Simulation summary

DFT-PBEsol predicts that Al5InN6 (C2/m, #12) has a ΔE_f of -1.0 eV per atom.

DFT-PBEsol predicts that Sb incorporated on the Te sublattice (Sb_Te) in Cd2SeTe (R3m, #160) (substituted fraction x = 1/7) (remark: doubtful) has a substitution energy of 1.5 eV.

revTPSS predicts that a sheet of ZrSn3Se8 (P-3m1, #164) (2L) has an E_vac − E_VBM of 6.1 eV.

DFT-r2SCAN predicts that Sb substituting for Ge (site 4 of 4) in Pt2GeSi (Pm) (1 in 8) has a substitution energy of 0.9 eV.

DFT-PBE predicts that a neutral Si-on-Zn antisite (Si_Zn) in ZnSiO3 (R32, #155) (40-atom supercell, elemental reference states) (remark: doubtful: it includes the strain energy of another functional's geometry) has a ΔE_f of 2.0 eV.

DFT-PBEsol predicts that a (0001) slab of AlGaO3 (R-3, #148) (4.4 Å thick film) has a ⟨d_NN⟩ of 1.807 Å, a film thickness t from the outermost nuclear positions of 2.759 Å and a smallest interatomic separation of 1.785 Å.

DFT-PBE predicts that a neutral Al vacancy defect (Vac_Al) (site 2 of 2) in InAlN2 (P3m1, #156) (32-atom supercell, elemental reference states) (remark: doubtful: it includes the strain energy of another functional's geometry) has a ΔE_f of 8.4 eV.

PBE0@PBE gives CuPt-ordered InAlP2 (R3m) a computed band-gap energy of 2.7 eV. When In0.5Al0.5P (zincblende random alloy, F-43m) is measured, the smallest direct gap is 2.6 eV (film, low-temperature optical absorption).